Ca₃O₄Sr(112̄0) surface [R3̄m], slab thickness = 8.6 Å; PBEsol; calculated band gap 1.97 eV
AsBiGaIn(112̄0) surface [R3m], slab thickness = 6.6 Å; r²SCAN+D4; calculated band gap 0.40 eV
tetradymite-type Sb₂SeTe₂, 2D sheet, 1 monolayer; HSE06; calculated band gap 0.99 eV; vs measured: bulk Sb2SeTe2 (R-3m): band gap = 0.34 eV (296 K, optical transmission)
Be₃MgO₄(010) surface [Cm], slab thickness = 4.3 Å; PBE0@PBE; calculated band gap 5.99 eV
fcc nickel(111) surface, slab thickness = 10.2 Å; WC; calculated band gap 0.00 eV; vs measured: bulk Ni (Fm-3m): band gap = 0 eV (a metal, no gap)
B₂Te₅(100) surface [I4/m], slab thickness = 7.6 Å; HSE06; calculated band gap 1.53 eV
rutile hafnium dioxide; PBE; calculated band gap 3.95 eV; vs measured: HfO2 (amorphous): band gap = 5.7 eV (electron energy loss spectroscopy)
Cd₂SeTe(112̄0) surface [R3m], slab thickness = 6.7 Å; PBEsol; calculated band gap 1.40 eV